DFT results

Ni12LaB6 (Cmc2_1, orthorhombic) by revPBE => sound velocity, longitudinal 6.32 km s⁻¹, transverse sound velocity 3.46 km s⁻¹, Debye characteristic temperature 523 K
B2 AgY by r2SCAN => mean atomic volume 23.8 Å^3/atom; vs expt.: volume 23.52 Å³/atom (diffraction)
TlSe-type thallium indium diselenide by r2SCAN+rVV10, corrected for spin-orbit coupling => formation energy from the elements -0.63 eV atom⁻¹
rutile NiF2 (P42/mnm) by LDA => site-resolved spin magnetic moment of Ni 1.48 μB; vs expt.: ordered moment 2 μB (tetragonal, for Ni, 23 K)
Sc5Si3 (P6_3/mcm, hexagonal) by r2SCAN0 => formation energy from the elements -0.83 eV atom⁻¹; vs expt.: formation enthalpy -719.1 kJ/mol (solute-solvent drop calorimetry at 1473 K)
KClO4 (potassium perchlorate) (Pnma, orthorhombic) by HSE06+D3 => a-axis lattice constant 8.711 angstrom, length of lattice vector b 5.642 angstrom, c-axis lattice parameter 7.195 angstrom; vs expt.: a = 8.768, b = 5.624, c = 7.204 Å (120 K, diffraction, on the paper's own axes)
RbFeMo2O8 (rubidium iron molybdate) (P-3m1, trigonal) by PBE+D3 (remark: D3 may have made this false; in its own antiferromagnetic order) => net spin moment 0.00 μB per atom
rock-salt AgBr (Fm-3m) by vdW-DF-cx => bulk modulus B 50 GPa; vs expt.: bulk modulus 40.8 GPa (single crystal, 298 K, from single-crystal elastic constants)
rhombohedral CsGeBr3 (R3m) by r2SCAN+rVV10 => formation energy from the elements -1.24 eV atom⁻¹
Rh2VSn (I4/mmm) by rev-vdW-DF2 => a-axis lattice constant 4.051 angstrom, c-axis lattice parameter 7.369 angstrom; vs expt.: a = 4.062, c = 7.291 Å (tetragonally distorted Heusler)
perovskite BaZrS3 (Pnma) by revPBE => a-axis lattice constant 7.211 angstrom, length of lattice vector b 10.098 angstrom, c-axis lattice parameter 7.087 angstrom; vs expt.: a = 7.064, b = 9.984, c = 7.022 Å (powder X-ray diffraction, on the paper's own axes)
VAgK2S4 (Fddd, orthorhombic) by r2SCAN => formation energy from the elements -1.12 eV atom⁻¹
wulfenite (lead molybdate) (I4_1/a, tetragonal) by revPBE+D3 (remark: D3 may have made this false) => G_iso 14.4 GPa, isotropic Young's modulus 39.3 GPa, Poisson's ratio (polycrystalline average) 0.361, second-order elastic constant C11 81.0 GPa, second-order elastic constant C12 48.0 GPa, second-order elastic constant C13 27.7 GPa; vs expt.: shear modulus 25.05 GPa (298 K, Hill average from single-crystal elastic constants, ultrasonic pulse), Young's modulus 66 GPa, Poisson's ratio 0.342 (298 K, Hill average from single-crystal elastic constants, ultrasonic pulse), C11 108 GPa (wulfenite, single crystal, 298 K), C12 63.2 GPa (single crystal, 293 K), C13 51 GPa (wulfenite, single crystal, 298 K)
B2 cesium bromide by HSE06 (remark: of the electrons alone, at long wavelengths) => refr. index 1.67, birefringence 0.000; vs expt.: refractive index 1.67 (at 3000 nm)
Rh3Hf (Pm-3m, cubic) by r2SCAN => mean atomic volume 15.0 Å^3/atom; vs expt.: volume 14.96 Å³/atom (diffraction)
orthorhombic germanium disulfide (Fdd2, orthorhombic) by LAK => a-axis lattice constant 11.942 angstrom, length of lattice vector b 22.899 angstrom, c-axis lattice parameter 7.032 angstrom; vs expt.: a = 11.66, b = 22.34, c = 6.86 Å (diffraction, on the paper's own axes)
spinel ZnFe2O4 (Fd-3m) by vdW-DF2 => a-axis lattice constant 8.645 angstrom; vs expt.: a = 8.44 Å (normal spinel, 298 K)
MoF5 (molybdenum pentafluoride) (C2/m, monoclinic) by PBEsol (remark: it relaxed far from the starting structure) => a-axis lattice constant 10.174 angstrom, length of lattice vector b 14.610 angstrom, c-axis lattice parameter 6.130 angstrom, unit cell parameter beta 87.82 deg; vs expt.: a = 9.472, b = 14.12, c = 5.086 Å (single crystal, 100 K, single-crystal XRD, on the paper's own axes)
YAlO3 (Pnma) by vdW-DF3-opt2 => calculated Eg^dir 5.67 eV
zircon (ZrSiO4) by PBEsol => optical dielectric constant 4.20; vs expt.: electronic permittivity 3.84 (zircon, at optical frequencies, approximate)
rock-salt calcium telluride by HSE06+D3 => mean atomic volume 30.5 Å^3/atom; vs expt.: volume 31.93 Å³/atom (diffraction)
Na5Al3F14 (P4/mnc) by r2SCAN+D3 => formation energy from the elements -3.54 eV atom⁻¹; vs expt.: formation enthalpy -7581.4 kJ/mol (chiolite, single crystal, 298.15 K, solid-electrolyte emf)
tetragonal terbium phosphate by vdW-DF2, Reuss's bound, as under hydrostatic pressure => bulk modulus B 130 GPa
CsCl-type RuHf by MS2 => formation energy from the elements -0.84 eV atom⁻¹; vs expt.: formation enthalpy -184 kJ/mol (by calorimetry)